We ran r²SCAN+U on BaNi2F6 [P-31m, no. 162] and found that its wavenumber of the strongest IR band is 357 cm⁻¹, its maximum IR mode intensity is 1039 km/mol per formula unit, its total IR intensity per unit volume is 13.44 km/mol per Å³, its ratio of strongest-line to total infrared intensity (I_max/I_tot) is 57 % and its maximum zone-center phonon frequency without the nonanalytic correction is 459 cm⁻¹.
When InAsS [Pnma, no. 62] is calculated with r²SCAN+rVV10, the wavenumber of the strongest IR band is 266 cm⁻¹, the maximum IR mode intensity is 310 km/mol per formula unit, the total IR intensity per unit volume is 10.78 km/mol per Å³, the ratio of strongest-line to total infrared intensity (I_max/I_tot) is 39 % and the maximum zone-center phonon frequency without the nonanalytic correction is 307 cm⁻¹.
When BaSrMg2Zn2P4 [P-3m1, no. 164] is calculated with r²SCAN+rVV10 (remark: with a line 85% as strong at 336 cm⁻¹), the wavenumber of the strongest IR band is 220 cm⁻¹.
When CaScAsF2 [P3m1] is calculated with DFT (r2SCAN) (remark: with a line 97% as strong at 128 cm⁻¹), the wavenumber of the strongest IR band is 172 cm⁻¹.
We ran DFT (r2SCAN) on LaSc3Te6 [Cmc21] and found that its wavenumber of the strongest IR band is 168 cm⁻¹, its maximum IR mode intensity is 1675 km/mol per formula unit, its total IR intensity per unit volume is 12.92 km/mol per Å³, its ratio of strongest-line to total infrared intensity (I_max/I_tot) is 38 % and its maximum zone-center phonon frequency without the nonanalytic correction is 264 cm⁻¹.
We ran r²SCAN+U+rVV10 on delafossite CuInO2 [R-3m, no. 166] and found that its wavenumber of the strongest IR band is 383 cm⁻¹, its maximum IR mode intensity is 1086 km/mol per formula unit, its total IR intensity per unit volume is 32.32 km/mol per Å³, its ratio of strongest-line to total infrared intensity (I_max/I_tot) is 62 % and its maximum zone-center phonon frequency without the nonanalytic correction is 673 cm⁻¹. In experiments on it, the highest zone-centre phonon is 678 cm⁻¹ (3-layer polytype, powder, Raman).
When Ba3RuH6O [P4/mbm, no. 127] is calculated with DFT (r2SCAN), the wavenumber of the strongest IR band is 1486 cm⁻¹, the maximum IR mode intensity is 4828 km/mol per formula unit, the total IR intensity per unit volume is 79.12 km/mol per Å³, the ratio of strongest-line to total infrared intensity (I_max/I_tot) is 38 % and the maximum zone-center phonon frequency without the nonanalytic correction is 1816 cm⁻¹.
When NaCoPtO4 [Imma, no. 74] is calculated with DFT (r2SCAN), the wavenumber of the strongest IR band is 547 cm⁻¹, the maximum IR mode intensity is 1067 km/mol per formula unit, the total IR intensity per unit volume is 39.84 km/mol per Å³, the ratio of strongest-line to total infrared intensity (I_max/I_tot) is 34 % and the maximum zone-center phonon frequency without the nonanalytic correction is 656 cm⁻¹.
We ran DFT (PBEsol) on CsYZnS3 [Cmcm] and found that its wavenumber of the strongest IR band is 196 cm⁻¹, its maximum IR mode intensity is 820 km/mol per formula unit, its total IR intensity per unit volume is 12.51 km/mol per Å³, its ratio of strongest-line to total infrared intensity (I_max/I_tot) is 42 % and its maximum zone-center phonon frequency without the nonanalytic correction is 318 cm⁻¹.